Simulation summary

GaFeZr [P6̄2m, no. 189] | PBEsol | theoretical band-gap energy 0.00 eV
ε-Bi₂O₃ [Pccn, no. 56], (001) in-plane biaxial strain of -2.4% | PBEsol | electron effective mass m* 0.51 m_e
SeS₂ [P6₃/mmc, no. 194] | SCAN (remark: doubtful: it includes the strain energy of another functional's geometry) | formation energy per atom 0.57 eV per atom
COTe [R3m, no. 160] | optB88-vdW | mean atomic volume 26.8 Å³/atom
AuLaO₂ [Pnnm, no. 58], (010) in-plane biaxial strain of +1% | optB88-vdW | electron effective mass m* 0.46 m_e
Sr₃BaS₄ [P4/mmm, no. 123] | MS0 | formation energy per atom -2.34 eV per atom
NbAl₂BaO₆ [I4̄2m, no. 121] | LAK | DOS within ~0.2 eV of EF 0.383 states/eV per atom
PbSnCaSrTe₄ [P2/m, no. 10] | PBEsol | hole eff. mass (directional harmonic avg.) 0.263 m_e
Nb3B4 [Immm], +1% biaxial strain in the (100) plane | PBEsol | mean atomic volume 10.4 Å³/atom [experiment: unstrained Nb3B4 (Immm): volume = 10.97 Å³/atom (diffraction)]
dehydroxylated pyrophyllite (Al₂Si₄O₁₁) [P1̄, no. 2] | HSE06+D3 | theoretical band-gap energy 6.15 eV
Al₃GaSb₄ [P4̄3m, no. 215] | HSE06@PBE | theoretical minimum direct band gap 1.278 eV
Lu₄Sr₃O₉ [R3, no. 146] | BEEF-vdW | theoretical minimum direct band gap 3.612 eV
SiC₂N₄ [Pn3̄m, no. 224], (001) in-plane biaxial strain of +2% | CHGNet 0.3.0 (machine-learned potential) | mean atomic volume 21.4 Å³/atom
Li2CdSi [Fm-3m] | PBEsol | ρ_calc 4.186 g/cc | mean nearest-neighbour (NN) spacing 2.709 Å | lattice parameter along the a axis 6.257 Å | mean bond length between the Si site and its 8 nearest neighbours 2.709 Å
NiFe₃ [Immm, no. 71] | PBEsol | average electron speed at the Fermi level 2.555 10⁵ m/s | spin polarisation of the electronic states near the Fermi level -47.49 % | largest on-site spin moment 2.549 μ_B
Bi₃Ca₈SbO₂ [Amm2, no. 38] | PBEsol | mean atomic volume 25.6 Å³/atom
Rh₃ReCa₂ [R3̄m, no. 166] | SevenNet-0 (machine-learned potential) | bulk modulus 133 GPa
Pb2NbIrO6 [Fm-3m] | r2SCAN | softest optical mode frequency at q = 0 (negative if unstable) -138.8 cm⁻¹
Cs3BiAs6Se12 [P-3] | PBEsol | formation energy per atom -0.44 eV per atom
SbAs₃Se₆ [P2₁/m, no. 11], +1.6% strain along the [100] axis, no transverse cell relaxation | MN15 | theoretical band-gap energy 2.33 eV
ZrNbGe₂O₈ [P4̄2m, no. 111] | r2SCAN | formation energy per atom -2.37 eV per atom
Zn₃Ni₄Fe [P4/mmm, no. 123], (001) in-plane biaxial strain of +2% | BEEF-vdW | theoretical band-gap energy 0.00 eV
AuIrRh₂Mg₄ [R3̄m, no. 166] | PBEsol | formation energy per atom -0.43 eV per atom
CuCoRhW [F4̄3m, no. 216] | r2SCAN | net magnetic moment μ 0.29 Bohr magnetons per atom